formula, space group, system, functional, remark, result, lab value
Ruddlesden–Popper Sr3Ti2O7, I4/mmm, +1.6% biaxial strain in the (001) plane, r2SCAN, -, out-of-plane strain ε⊥ for the (001) orientation -1.036 %, -
cinnabar (mercury sulfide), -, -, HSE06+D3(BJ), -, calculated minimum direct band gap 2.142 eV, "band gap 2.1 eV (cinnabar (alpha), direct)"
barium zinc silicide BaZnSi3, No. 119, -, r²SCAN-L, -, DOS near EF (about ±0.2 eV) 0.347 states/eV per atom, -
AuZn2AlTe4, I-42m, -, HISS, -, frequency of the lowest Γ-point optical mode (negative values denote imaginary frequencies) 40.19 cm⁻¹, -
fluorite-type strontium chloride, -, -, r2SCAN, -, frequency of the lowest Γ-point optical mode (negative values denote imaginary frequencies) 140.8 cm⁻¹; orientation-averaged phonon thermal conductivity at room temperature 2.901 W/m-K; mean κ_lat of the monoisotopic crystal at room temperature 2.924 W/m-K, thermal conductivity 2.3 W/(m K) (300 K)
CaAg4Zn2 intermetallic, No. 139, -, N12, -, DOS near EF (about ±0.2 eV) 0.360 states/eV per atom, -
Pt2Pd3Li intermetallic, No. 123, -, AM05, -, DOS near EF (about ±0.4 eV) 1.215 states/eV per atom, -
lithium copper antimonide LiCu2Sb2, No. 139, -, PET-OMat-S (machine-learned potential), without LO-TO splitting, highest Γ-point phonon frequency 185 cm⁻¹, -
La2Cl3I3, P-6, -, SG4, doubtful: it includes the strain energy of another functional's geometry, E_form -2.02 eV atom⁻¹, -
La3YNi4 intermetallic, No. 8, -, PBEsol, -, atomic volume 21.0 Å³ per atom, -
ZrWSSe3, No. 156, -, r²SCAN+rVV10, -, atomic volume 22.2 Å³ per atom, -
nickel tin antimonide Ni2SnSb, No. 187, -, PBEsol, -, intrinsic resistivity at 300 K 7.6 uOhm cm, -